Calculated properties

SnTi2Ba3O9 (No. 8) / HSEsol / calculated smallest valence-to-conduction band gap at the same k-point: 4.096 eV
MgSr2Ge2O7 melilite, uniaxial [001] strain of +0.5% / rSCAN / calculated smallest valence-to-conduction band gap at the same k-point: 4.412 eV
InLiCs2Cl6 (No. 123), (001) in-plane biaxial strain of +1.6% / r2SCAN meta-GGA / calculated smallest valence-to-conduction band gap at the same k-point: 1.751 eV
Al3GaAsSb3 (No. 8), (100) in-plane biaxial strain of +1% / HSE06@PBE / calculated smallest valence-to-conduction band gap at the same k-point: 0.940 eV
zinc-blende CdS (F-43m), at 1 GPa / DFT (PBEsol) / calculated smallest valence-to-conduction band gap at the same k-point: 1.003 eV [experimental value: CdS (sphalerite, F-43m) at ambient pressure: band gap 2.42 eV (298 K)]
ordered Hf0.5Ti0.5S2 (No. 7) / GW (G₀W₀@PBE) / calculated smallest valence-to-conduction band gap at the same k-point: 1.536 eV
Cd2BaP2 (No. 164) / HSE06 hybrid DFT / calculated smallest valence-to-conduction band gap at the same k-point: 1.214 eV [experimental value: band gap 1.51 eV (extrapolated with Varshni's formula, for 0 K, by photoluminescence)]
KBiHf2O6 (Pmm2) / DFT (PBE) / calculated smallest valence-to-conduction band gap at the same k-point: 3.251 eV
GeSi2N4 (No. 160), (11-20) in-plane biaxial strain of +1.2% / DFT (PBE) / calculated smallest valence-to-conduction band gap at the same k-point: 2.586 eV
beta′-MoO3 (P21/c), +1% biaxial strain in the (001) plane / r2SCAN meta-GGA (remark: doubtful: the cell may not be fully relaxed) / calculated smallest valence-to-conduction band gap at the same k-point: 1.796 eV [experimental value: MoO3 (orthorhombic alpha-MoO3, Pnma): smallest direct gap 3.2 eV (nanostructure, diffuse reflectance spectroscopy)]
LiAgS (No. 63), (010) in-plane biaxial strain of -2% / DFT (PBEsol) / calculated smallest valence-to-conduction band gap at the same k-point: 1.512 eV
germanium(II) fluoride (No. 19) / DFT (PBEsol) / calculated smallest valence-to-conduction band gap at the same k-point: 4.252 eV
rock-salt aluminium nitride / r2SCAN meta-GGA / calculated smallest valence-to-conduction band gap at the same k-point: 6.617 eV [experimental value: AlN (F-43m): smallest direct gap 5.93 eV (film, spectroscopic ellipsometry)]
Pb2NaRbCl6 (No. 123), under 6 GPa pressure / GLLB-SC / calculated smallest valence-to-conduction band gap at the same k-point: 3.633 eV
ordered Sc0.8Al0.2N (No. 12), (010) in-plane biaxial strain of +1.5% / DFT-LDA / calculated smallest valence-to-conduction band gap at the same k-point: 1.107 eV
GaAl2InS6 (No. 146), (11-20) in-plane biaxial strain of +2.4% / HSE06@PBE / calculated smallest valence-to-conduction band gap at the same k-point: 2.570 eV